First-principles data

At the PBE level, SrMn2O4 (space group #15) shows a calculated minimum direct band gap of 1.225 eV.

When unstrained SiO2 (P42/mnm) is measured, the optical gap is 8.75 eV (single crystal, 290 K, optical absorption threshold). According to r2SCAN, SiO2 (space group #33) (+1.5% shear strain between [100] and [010]) has a calculated minimum direct band gap of 6.263 eV.

According to LDA, double perovskite Ba2YBiO6 (space group #225) has a calculated minimum direct band gap of 2.085 eV.

According to B3LYP, Cu2CN2 (space group I4/mmm) (-0.75% biaxial strain in the (100) plane) has a calculated minimum direct band gap of 3.325 eV.